Computed values

rock salt hafnium carbide (Fm-3m, cubic) by GGA-PBEsol -> Poisson's ratio (Hill) 0.199, speed of sound (longitudinal, polycrystalline) 6.285 km/s, vt (polycrystal) 3.853 km/s, Debye temperature from elastic wave velocities 549.9 K [observed: Poisson's ratio 0.17 (298 K, approximate value), Debye temperature 549 K (calorimetric, per gram-atom of alloy, low-temperature heat capacity)]
B2 LiHg by PBE+D3 -> average volume per atom 17.4 Å³/atom [observed: volume 17.76 Å³/atom (diffraction)]